DFT results

crystal & symmetry & system & theory & remark & result & lab value \\
\hline
ordered In$_{0.5}$Ga$_{0.5}$S & - & sheet, biaxially strained in plane by +1.5% & DFT-PBEsol & - & mean distance to the nearest neighbour 2.441 Å; height between the outermost atoms 4.861 Å; shortest distance from S to its first shell of neighbours 2.389 Å; longest distance from S to its first shell of neighbours 2.493 Å & - \\
WMoS$_{2}$Se$_{2}$ & P$\bar{6}$m2, #187 & under biaxial strain of -1.5% in the (0001) plane & PBE+D3(BJ) & - & volume 18 Å³/atom & - \\
NiAl (nickel monoaluminide) & P4/nmm, #129 & - & DFT-PBEsol & - & volume 12 Å³/atom & NiAl (Pm-3m): volume = 11.96 Å³/atom (diffraction) \\
Li$_{5}$Sn$_{2}$Ni$_{5}$O$_{12}$ & C2, #5 & - & DFT-r2SCAN & - & net magnetic moment 0.4 μB/atom & - \\
Ba$_{2}$AgSb & Fm$\bar{3}$m, #225 & under biaxial strain of +1% in the (110) plane & DFT-r2SCAN & - & lowest optical phonon at the zone centre (negative if imaginary) 53.26 cm⁻¹ & - \\
MoReSe4 & - & sheet & PW91 & - & density of states within about 0.2 eV of the Fermi level 0.475 states/eV per atom & - \\
CuAgCr2Ti2S8 & Imm2 & +3% uniaxial strain along [100], other dimensions held & DFT-r2SCAN & - & largest spin moment on one atom 3.020 μB; energy relative to the unstrained cell 6.910 meV/atom; uniaxial stress, positive in tension 4.144 GPa & - \\
VSnSe4 & - & sheet, +2% uniaxial strain in its plane, at right angles to a shortest lattice vector, other dimensions held & DFT-PBE & doubtful & net magnetic moment 0.1 μB/atom & - \\
ZrTi$_{2}$FeNi$_{2}$ & P2$_{1}$/m, #11 & (001) plane strained biaxially by +2%, remaining dimensions unchanged & DFT (LDA) & - & computed band gap 0.0 eV & - \\
ordered AlW$_{0.5}$Mo$_{0.5}$ & C2/m, #12 & under biaxial strain of -1% in the (001) plane & DFT-r2SCAN & - & computed band gap 0.0 eV & - \\
Cs$_{2}$SiF$_{6}$ (cesium hexafluorosilicate) & Fm$\bar{3}$m, #225 & - & PET-MAD-S 1.6 (machine-learned potential) & - & volume 19 Å³/atom & volume = 19.52 Å³/atom (diffraction) \\
SnFeGe & Ima2, #46 & ferromagnetic (001) sheets with alternating magnetization & DFT (LDA) & - & density of states within about 0.4 eV of the Fermi level 0.413 states/eV per atom; largest spin moment on one atom 1.737 μB; energy relative to the ferromagnetic start -46.09 meV per Fe atom & - \\